Computed values

Ba1 La1 Ni1 O4 (I4mm, No. 107) by HSE06 → volume 14 Å^3/atom
ordered Pb2CdS1.5Se1.5 (C2/m, No. 12) by r2SCAN → volume 26 Å^3/atom
Ni5Ag (P4/mmm), on the lattice of Pd5Ag by r2SCAN+SOC (remark: doubtful: a control may not isolate what it is meant to, or may not be quite as described) → magnetic moment per atom 0.6 Bohr magnetons per atom
I1 La1 Na2 O6 (R-3, No. 148), (11-20) biaxial strain, ε = -2% by r2SCAN → lowest Γ-point phonon frequency excluding acoustic modes (imaginary reported as negative) 117.3 cm⁻¹, ⟨ε_∞⟩ 3.399, zero-frequency electronic refractive index (directional average) 1.844
B1 Ba1 O3 (P1, No. 1) by PBEsol → VRH shear modulus G 19.53 GPa, Hill Young's modulus E_H 51.08 GPa, Poisson's ratio (Voigt–Reuss–Hill average) 0.308, v_L (polycrystal) 4.086 km/s, S-wave velocity of the polycrystalline material 2.154 km/s
Ca1 Ir2 Ti2 (I4/mmm, No. 139) by PET-OMat-S (machine-learned potential) (remark: without LO-TO splitting) → maximum zone-center phonon frequency (no LO-TO splitting) 290 cm⁻¹
Be1 Cd2 Te4 Zn1 (R3m, No. 160), +3% biaxial strain parallel to (0001), zero out-of-plane strain by HSE06 → computed smallest valence-to-conduction band gap at the same k-point 1.759 eV, energy relative to the unstrained structure 15.82 meV per atom, direction-averaged in-plane stress σ_ip (positive for tension) 2.611 GPa
La1 Mg2 Zn2 (I4/mmm, No. 139) by r2SCAN → volume 23 Å^3/atom
ZrSb2 (P4/nmm) by PET-OMAD-S (machine-learned potential) → volume 24 Å^3/atom; vs observed: ZrSb2 (Pnnm): volume = 24.13 Å³/atom (diffraction)
MgCu2-type BaPd2 by r2SCAN → unit cell dimension a 8.013 Å, density 9.042 g/cm³, average distance from each atom to its closest neighbor 2.996 Å; vs observed: a = 7.953 Å (powder)
Mg2Ti2Pd (I4/mmm) by PBEsol → elastic modulus C33 135.0 GPa, elastic modulus C44 62.04 GPa, Poisson's ratio (Voigt–Reuss–Hill average) 0.292, v_L (polycrystal) 5.279 km/s, S-wave velocity of the polycrystalline material 2.863 km/s, Θ_D (elastic) 364.7 K
Cd4 S6 Se1 Zn3 (R3m, No. 160), at 4 GPa by HSE06 → relative change in volume ΔV/V_0 -5.552 %
Au1 Pt5 (Cmmm, No. 65) by MACE-MPA-0 (machine-learned potential) → volume 16 Å^3/atom
Ge1 In1 Na1 O4 (I-4, No. 82) by r2SCAN (remark: doubtful) → harmonic average of the effective mass of holes over crystal directions 5.476 m₀
Pd1 Pt1 Zn1 Zr1 (F-43m, No. 216) by rSCAN → volume 16 Å^3/atom
Ga1 In1 N1 Sb1 (Pmn21, No. 31) by PET-OMat-S (machine-learned potential) → formation enthalpy 0.1 eV/atom
ordered Mg0.5Hg0.5Te (P-4m2, No. 115) by r2SCAN → lowest Γ-point phonon frequency excluding acoustic modes (imaginary reported as negative) 31.06 cm⁻¹, average κ_L at 300 K 1.550 W m⁻¹ K⁻¹, κ_ph(300 K) perpendicular to the c axis 1.680 W m⁻¹ K⁻¹, lattice thermal conductivity (κ_xx + κ_yy + κ_zz)/3 at 300 K with one isotope per element 1.567 W m⁻¹ K⁻¹
Be1 S3 Zn2 (Imm2, No. 44), at 3 GPa by r2SCAN+D3(BJ)-ATM → static dielectric constant 8
Ir1 Mg1 Sc1 Sn1 (F-43m, No. 216) by PBEsol → elastic modulus C44 91.98 GPa, Poisson's ratio (Voigt–Reuss–Hill average) 0.363
indium monosulfide (Pnnm, No. 58), (100) biaxial strain, ε = -1% by PBEsol → energy relative to the unstrained structure 0.887 meV per atom, direction-averaged in-plane stress σ_ip (positive for tension) -0.610 GPa
Be3 Se1 Te3 Zn1 (Pm, No. 6) by HSE06 → computed band gap 2.3 eV
ScRuGa (Imma) by HSE06 → DOS within ~0.2 eV of E_F 0.506 states/eV per atom
ordered Mg0.5Zn0.5Sr (Fm-3m, No. 225), lattice fixed to that of MgLa2Zn by HSE06 → DOS within ~0.2 eV of E_F 0.593 states/eV per atom, ⟨v_F⟩ 5.576 10⁵ m/s
Li1 O6 Sc1 Sn2 (R3, No. 146), -1.2% strain applied along the [0001] axis by r2SCAN → energy relative to the unstrained structure 1.014 meV per atom, axial stress under uniaxial loading (tensile positive) -2.344 GPa